Computed values

SCAN gives monoclinic AlGaO₃ (No. 15) a calculated direct band gap of 3.845 eV. As measured, AlGaO3 (alloy, R-3c) has a band gap of 6.45 eV (film, XPS energy-loss onset).
LDA predicts that rhombohedral Sc₄Ag₂LiAl (No. 166) (remark: doubtful: it includes the strain energy of another functional's geometry) has a ΔEf of -0.22 eV per atom.
SOGGA predicts that cubic Mn₂CoSi (No. 216) has a volume per atom of 10.6 A^3/atom.
rMS-RPBEl predicts that tetragonal TiTa₂Ge₂ (No. 127) ([001]–[100] shear strain: +2.25%) has a density of states within about 0.2 eV of the Fermi energy of 0.323 states/eV per atom.
PET-OMat-S (machine-learned potential) predicts that hexagonal NiSnPd₃Al (No. 187) has a lowest Γ-point phonon frequency excluding acoustic modes (imaginary reported as negative) of -36.25 1/cm.
r²SCAN predicts that rhombohedral LaTiP₂ (No. 166) has a ΔEf of -1.43 eV per atom.
r²SCAN gives Ti3Pd2PtIn3 (P-62m) (+3.6% uniaxial strain along [0001]) an average strain perpendicular to the loading direction of -1.114 %.
OFR2 predicts that TaNbInC (P-3m1) has a density of states within about 0.2 eV of the Fermi energy of 0.428 states/eV per atom.
rMS-RPBEl gives tetragonal AgPd₂Zn (No. 123) (starting from the P4/mmm structure) (remark: doubtful) an average electron speed at the Fermi level of 9.279 10⁵ m/s.
r2SCAN+D3(BJ) gives monoclinic C₂₈H₁₆N₂ (No. 15) (at p = 4.5 GPa) (remark: doubtful: the cell isn't fully relaxed) a volume per atom of 8.3 A^3/atom. Experiment gives C28H16N2 (C2/c) at ambient pressure a volume of 10.38 Å³/atom (190 K, diffraction).
r²SCAN gives trigonal Sn₃Ge₁₂Pb (No. 156) (+0.5% strain applied along the [11-20] axis) a volume per atom of 26.2 A^3/atom.
r²SCAN gives ZrNbSi2Bi2 (P4mm) (-2.4% uniaxial strain along [001]) a unit-cell edge length a of 3.796 Å, a lattice constant c of 8.471 Å, a volumetric mass density of 8.955 g/cc, an average nearest-neighbour interatomic distance of 2.795 Å, a shortest Si–neighbor distance in the first coordination shell of 2.684 Å and a longest Si–X distance (X = first-shell neighbor) of 2.794 Å.
HSE predicts that monoclinic HfTaTi₂O₈ (No. 12) ((001) biaxial strain, ε = +4.5%) has a net magnetization of 0.08 μB per atom.
r²SCAN gives RaCrF6 (R-3m) (on the lattice of RaMoF6) a calculated electronic band gap of 0.00 eV.
HSE predicts that TlSnSbBr6 (P312) (-1.2% biaxial strain in the (0001) plane) has a strain perpendicular to the (0001) plane of 2.056 %.
MACE-MPA-0 (machine-learned potential) predicts that Y3IrZn2 (P4/mmm) has a ΔEf of -0.54 eV per atom.
MACE-MPA-0 (machine-learned potential) predicts that orthorhombic HfNbW₂Si₂ (No. 38) (remark: without LO-TO splitting) has a top zone-centre optical mode of 354 1/cm.
HISS gives orthorhombic Lu₃Bi₃Al₂N (No. 42) (remark: doubtful: it relaxed to a cell whose proportions differ from the given one's by over 8%) a calculated electronic band gap of 0.00 eV.
GGA-PBEsol predicts that orthorhombic CaYCo₂Al (No. 44) has a volume per atom of 18.1 A^3/atom.
HSE06+D3 gives orthorhombic CuSnO₂ (No. 74) (remark: not the ground state) a net magnetization of 0.25 μB per atom.
PET-OMAD-S (machine-learned potential) gives rhombohedral CuGePS (No. 160) ([0001]–[1-100] shear strain: +3%) an E_strained − E_unstrained of 1.766 meV per atom and a stress in shear of 1.008 GPa.
AK13 gives monoclinic ZrMnO₄ (No. 14) a net magnetization of 0.00 μB per atom.
r²SCAN predicts that rhombohedral MnCo₄Te₆ (No. 148) ((0001) biaxial strain, ε = -3%) (remark: not the ground state; doubtful) has an E_strained − E_unstrained of 10.49 meV per atom and an average in-plane stress (tensile positive) of -3.142 GPa.
r²SCAN gives tetragonal Nb₂Co₂In (No. 127) (+3% axial strain along [100] at fixed cross-section) a calculated electronic band gap of 0.00 eV.
GGA-PBEsol predicts that rhombohedral ScHf₂Fe₉ (No. 166) (-4.5% axial strain along [0001] at fixed cross-section) has a net magnetization of 0.96 μB per atom.
GGA-PBEsol gives tetragonal Ag₄Bi₃SbO₄S₄ (No. 107) a hole effective mass mh* harmonically averaged over directions of 0.430 mₑ.
r²SCAN gives tetragonal CrFePt₆ (No. 123) ((110) biaxial strain, ε = +0.8%) a volume per atom of 14.9 A^3/atom.
SevenNet-l3i5 (machine-learned potential) predicts that HfZrSn2As2 (I-4m2) has a K0 of 111 GPa.
GGA-PBEsol predicts that monoclinic FeBi₂F₈ (No. 12) ((001) biaxial strain, ε = +1%) has a net magnetization of 0.36 μB per atom.
r²SCAN gives tetragonal TaVPt₂ (No. 123) a volume per atom of 15.2 A^3/atom.
HSE12s predicts that orthorhombic Rb₂SiAsP (No. 46) has a calculated electronic band gap of 1.75 eV.
PET-OMAD-S (machine-learned potential) gives Cs6RbKAg4P4 (Cm) a lowest Γ-point phonon frequency excluding acoustic modes (imaginary reported as negative) of 38.54 1/cm.